Calculated properties

Crystal	Symmetry	Case	Method	Remark	Result	experiment
ordered In0.5Ga1.5O3	Cm, monoclinic	-	r2SCAN	-	low-frequency dielectric constant 13.9	-
Ti5In4Al	P4/mmm	(105) surface	r2SCAN	-	surface energy per unit area 1.21 J/m^2	-
La3ZnN	Pnma, orthorhombic	-	r²SCAN+rVV10	-	bulk modulus K 66 GPa	-
AgSn2Sb3	P-3m1, trigonal	-	r2SCAN	-	energy width of the hyperbolic regime 0.00 eV; metric chroma (C*) 0.0; lightness in CIE L*a*b* colour space 92.5; CIELAB a* 0.00; CIE 1976 colour parameter b* 0.0; smallest principal plasma frequency ħω_p 6.92 eV	-
Cd3Se2S (101)	Cc, monoclinic	-	r²SCAN+rVV10	-	surface energy per unit area 0.51 J/m^2	-
Ag6BiF12	R-3, rhombohedral	-	HSE06	-	calculated energy band gap 0.17 eV	-
LaRhTeO6	P312, trigonal	-	r²SCAN+rVV10	-	total magnetic moment per atom 0.00 Bohr magnetons per atom	-
Sr3ZnON2	P4/mmm, tetragonal	temperature: 600	PET-MAD, anharmonic (SCPH), on a structure that the potential relaxed and DFT didn't	-	lowest static mode wavenumber in the superlattice at 600 K from SCPH using a machine-learned force field 31 1/cm; SCPH static frequency of the lowest cell-doubling phonon at 600 K with an MLIP 31 1/cm; static frequency of the lowest-lying zone-centre optic mode at 600 K by SCPH with a machine-learning interatomic potential 82 1/cm; degree of anharmonicity at 600 K with zero-point vibrations included (SCPH, ML potential) 0.302; MLIP-based SCPH volume V at T = 600 K 18.83 Å^3/atom; vibrational free energy F_vib at T = 600 K (SCPH, ML potential) -112.4 meV/atom	-
Ho2C2Te	C2/c, monoclinic	temperature: 300, grain: 1	Boltzmann equation in r²SCAN	without scattering by electrons; metallic, and in good metals electrons carry most of the heat; the lattice part leaves out scattering by electrons, so may be too high	average κL at 300 K (BTE, r2SCAN) 2.21 W/(m·K); lowest directional κL at 300 K (r2SCAN, phonon BTE) 1.80 W/(m·K); κph anisotropy ratio (max/min, 300 K, r2SCAN-BTE) 1.53; isotropically averaged lattice contribution to the thermal conductivity at 300 K for a crystallite size of 1 nm (Boltzmann equation, r2SCAN functional) 0.443 W/(m·K)	-
ZnCN2	I-42d	-	HSE06	-	HSE06 Fermi surface complexity factor for electrons 1; HSE06 electron effective mass along the lightest direction 0.76 m_e; effective mass m* of electrons along the axis of largest mass from the HSE06 hybrid functional 0.87 m_e; min[E_CB2(k) − E_CB1(k)] for k near the CBM (HSE06) 0.82 eV; assured Nv*K* for electrons (HSE06) 1; assured electron density-of-states effective mass (HSE06) 0.78 m_e	-
Li2MgSnS4	I-4	temperature: 300, mass of: Mg, mass: 112.0	Boltzmann equation in the hybrid HSE06, with Mg's mass set to 112	-	average lattice thermal conductivity at 300 K from the Boltzmann transport equation (HSE06, mass of one element changed) 7.45 W/(m·K); maximum directional κ_lat at T = 300 K from the phonon BTE with HSE06 force constants and an artificial mass for one element 9.31 W/(m·K); phonon thermal conductivity κph in the lowest-κ direction at 300 K, from the Boltzmann equation with the HSE06 hybrid functional and a modified mass for one element 6.53 W/(m·K); κL,max/κL,min at 300 K (HSE06 phonon BTE, mass of one element altered) 1.43; isotopically pure κ_lat at 300 K (orientational average, phonon BTE, HSE06, mass substitution on one element) 7.91 W/(m·K); mean relative phonon linewidth at 300 K (BTE, HSE06, one element's mass changed) 1.41 %	-
Sc5Te4	I4/m, tetragonal	-	r²SCAN+rVV10	-	cell volume per atom 26.8 Å^3/atom	-
TlY2CuSe4	Cmcm, orthorhombic	-	HSE06	-	ΔEf -1.52 eV/atom	-
orthorhombic MnFeP	Pnma, orthorhombic	-	r2SCAN	-	bulk modulus K 188 GPa	-
Ta5N6	P63/mcm, hexagonal	-	the bands' velocities (r²SCAN, with PBEsol's spin-orbit correction)	-	unscreened plasma frequency ωp from the r²SCAN functional 2.92 eV	-
Ca2ScMn6Si6	I4/mmm	-	r2SCAN	-	calculated energy band gap 0.00 eV	-
RbNb2PSe10	Pc, monoclinic	-	HSEsol	without LO-TO splitting	maximum zone-center phonon frequency (no LO-TO splitting) 493 1/cm	-
face-centered cubic aluminum	-	-	anisotropic Eliashberg theory in r²SCAN	-	anisotropic Eliashberg Tc (r2SCAN, with any spin-orbit correction) 0.4 K	-
Ti3AlC2	P63/mmc	-	linear response in r²SCAN	-	λep 0.20	-
Ba3In2O6	I4/mmm, tetragonal	-	HSE06	-	calculated direct gap Eg^dir 2.84 eV; calculated Eg (with SOC) 2.10 eV	band gap 2.8 eV (tetragonal, powder)
Ba3Pt2	R-3, rhombohedral	-	r2SCAN	-	ΔEf -0.77 eV/atom	-
AgCuHgSnS4	I-4, tetragonal	-	r²SCAN+rVV10	-	bulk modulus K 68 GPa	-
beta-lithium sulfate	-	-	Boltzmann equation in r²SCAN+rVV10	-	relative coherence contribution to the lattice thermal conductivity at 300 K (BTE, r2SCAN) 16.67 %; κph anisotropy ratio (max/min, 300 K, r2SCAN-BTE) 1.37; lowest directional κL at 300 K (r2SCAN, phonon BTE) 2.53 W/(m·K); mean fractional phonon linewidth at T = 300 K from r²SCAN Boltzmann transport calculations 3.58 %; mean phonon thermal conductivity κph at 300 K calculated using r2SCAN with van der Waals corrections 3.05 W/(m·K)	-
La2Pt3Ge	R-3m, rhombohedral	-	r2SCAN	-	volumetric mass density 12.97 g/cm³; energy relative to competing phases 132 meV/atom; cohesion energy 5.85 eV/atom; D(EF) 0.55 per eV per atom	-
Zr2SeS2	C2/m, monoclinic	wavelength: 555, thickness: 200	PBEsol, from the optical spectrum	-	intraband plasma frequency 3.91 eV	-
Hf3Si2	P4/mbm, tetragonal	-	anisotropic Eliashberg theory in r²SCAN	-	Tc (anisotropic Eliashberg, r2SCAN) 0.4 K	-
Sc3ZrN3	C2/m, monoclinic	spin-orbit: if heavy	r²SCAN with the coupling to phonons	-	linear specific heat coefficient γel (r2SCAN, incl. any SOC correction) 9.35 mJ/(mol K²)	-
Y3CBi	Cmmm, orthorhombic	-	r²SCAN+rVV10, with independent particles	-	film k at 193 nm 1.84; n_film(193 nm) 1.25	-
Bi2Cu5B4O14	P-1	-	Boltzmann equation in r²SCAN+U	-	coherence fraction κC/κL at 300 K (r2SCAN+U, BTE) 22.23 %; mean fractional phonon linewidth ⟨Γ/ω⟩ at T = 300 K from r²SCAN+U 3.6 %	-
Ba3Ga4O9	P-1, triclinic	-	PBE0, of the electrons alone, at long wavelengths	-	birefringence δ 0.014; refraction index 1.751	-
ordered Ga0.2Al0.8Sb (130)	I-4, tetragonal	-	r²SCAN+rVV10	-	surface energy per unit area 0.84 J/m^2	-
γ-CuBr	F-43m	(110) surface	r2SCAN	-	ionization energy 5.17 eV	-